{"formula": "L21 AlFe2Mn", "case": "(110) surface, slab thickness = 6.0 Å", "xc": "PBEsol", "remark": "not the ground state", "net spin moment [μ_B/atom]": 1.0}
{"formula": "Y4CTe2", "sg": "C2/m, no. 12", "case": "(001) surface, slab thickness = 21.8 Å", "xc": "PBEsol", "surface energy [J m⁻²]": 0.6}
{"formula": "La2Pd2Pb", "sg": "P4/mbm", "case": "Sn substituting for Pb, 1 in 6", "xc": "HSE06", "remark": "doubtful: it includes the strain energy of another functional's geometry", "substitution energy E_sub [eV]": -0.3}
{"formula": "Rh9La3B2Ge", "sg": "P-3m1, no. 164", "case": "neutral B self-interstitial, pure-element reservoirs, 30-atom supercell", "xc": "SevenNet-l3i5 (machine-learned potential)", "remark": "doubtful: it relaxed to a cell whose proportions differ from the given one's by over 8%", "energy of formation [eV]": 0.6}
{"formula": "Sr4As2Te", "sg": "I41/amd, no. 141", "case": "neutral Te antisite on the As site, pure-element reservoirs, 28-atom supercell", "xc": "PBEsol", "energy of formation [eV]": -0.3}
{"formula": "VNb2TaS10", "sg": "Pm, no. 6", "xc": "rVV10", "electron band mass [m_e]": 1.02}
{"formula": "CuAuCs2Se2", "sg": "C2/m, no. 12", "xc": "HSE06", "calculated band gap [eV]": 2.5}
{"formula": "Zn4Mg6Sr", "sg": "P-6m2, no. 187", "xc": "PBEsol", "atomic volume [Å3/atom]": 21}
{"formula": "Y8C2Bi3Sb", "sg": "Amm2, no. 38", "xc": "MACE-MPA-0 (machine-learned potential)", "E_form [eV/atom]": -0.7}
{"formula": "In3P2As", "sg": "Cc, no. 9", "xc": "PBEsol", "remark": "without LO-TO splitting", "highest Γ-point phonon frequency [1/cm]": 327}
{"formula": "InScY2N4", "sg": "Pmm2, no. 25", "xc": "MACE-MPA-0 (machine-learned potential)", "wavenumber of the lowest-lying optical phonon at the Brillouin zone centre (negative if imaginary) [1/cm]": -88.81}
{"formula": "TiHfS2Se2", "case": "Ta on the Hf site in a sheet, on 1 of 6 sublattice sites", "xc": "HSE06", "remark": "doubtful: a missing or small moment may come from starting with too little spin, or none", "calculated maximum gap around the Fermi energy [eV]": 0.754, "calculated highest occupied to lowest unoccupied eigenvalue gap [eV]": 0.000}
{"formula": "AlAgTeSe", "sg": "I212121, no. 24", "xc": "PET-MAD-S 1.6+D3(BJ) (machine-learned potential)", "K0 [GPa]": 50}
{"formula": "CsSrF3", "sg": "Pm-3m", "xc": "RS-DDH", "calculated maximum gap around the Fermi energy [eV]": 11.00, "calculated highest occupied to lowest unoccupied eigenvalue gap [eV]": 11.00}
{"formula": "RuTiPb2O6", "sg": "Pm, no. 6", "xc": "HSE12", "remark": "doubtful: it includes the strain energy of another functional's geometry", "ΔE_mix vs. P21/m PbRuO3 and P21/m PbTiO3 [meV per atom]": 33.92}
{"formula": "AlGaGe", "case": "(110) surface slab, thickness ≈ 11 Å, indices referred to the ordered cell, Cd substituted for the outermost Al", "xc": "PBEsol", "WF [eV]": 4.2}
{"formula": "CaPS3", "sg": "R-3, no. 148", "case": "2D sheet, N = 3 layers", "xc": "r2SCAN+D3(BJ)", "hole eff. mass (directional harmonic avg.) [m_e]": 2.199}
{"formula": "Zr2ScMgC", "sg": "P4/mmm, no. 123", "case": "Si on the C site, on 1 of 6 sublattice sites", "xc": "LDA", "D(E) averaged from about 0.4 eV below to about 0.4 eV above EF [states/eV per atom]": 0.786}
{"formula": "Cu2Tl2GeTe4", "sg": "Fmm2, no. 42", "case": "neutral Tl antisite on the Te site (site 2 of 2), supercell size: 36 atoms", "xc": "LDA", "calculated highest occupied to lowest unoccupied eigenvalue gap [eV]": 0.000}
{"formula": "SnPb4Se4Te", "sg": "R-3m, no. 166", "case": "(11-20) surface, slab thickness = 6.5 Å", "xc": "HSE06", "calculated band gap [eV]": 0.2, "lab value": "bulk SnPb4Se4Te (alloy, Fm-3m): band gap 0.14 eV (300 K, handbook value)"}
{"formula": "BaYAgS2Se", "sg": "Cmcm", "case": "neutral Ba interstitial, 36-atom cell, from the pure elements", "xc": "rVV10", "remark": "doubtful: it includes the strain energy of another functional's geometry", "energy of formation [eV]": 1.9}
{"formula": "TiZr2N2", "sg": "C2/m, no. 12", "case": "neutral Ti antisite on the Zr site (4-fold site), pure-element reservoirs, 30-atom supercell", "xc": "r²SCAN", "energy of formation [eV]": 0.3}
{"formula": "InNi6Sb", "sg": "P-6m2, no. 187", "xc": "r2SCAN+rVV10", "D(E) averaged from about 0.4 eV below to about 0.4 eV above EF [states/eV per atom]": 0.857}
{"formula": "CaLa2CSn", "sg": "P4/mmm, no. 123", "case": "neutral La self-interstitial, supercell size: 30 atoms", "xc": "PBEsol", "D(E) averaged from about 0.4 eV below to about 0.4 eV above EF [states/eV per atom]": 0.495}